BaAuP (P63/mmc): theory against experiment

Lattice constant a: calculated: PBEsol 4.356 Å; r²SCAN 4.427 Å | measured: 4.407 Å (diffraction)
Lattice constant c: calculated: r²SCAN 9.115 Å; PBEsol 9.039 Å | measured: 8.998 Å (diffraction)